Benchmark for CaNi12B6 (R-3m)

Volume. In the lab it is 10.22 Å³/atom (diffraction). Calculations give 10.13 Å³/atom with PBE and 9.94 Å³/atom with r²SCAN.

Lattice constant a. Measurements give 9.528 Å (diffraction). Calculations give 9.505 Å with PBE.

Lattice constant c. In the lab it is 7.407 Å (diffraction). Calculations give 7.379 Å with PBE.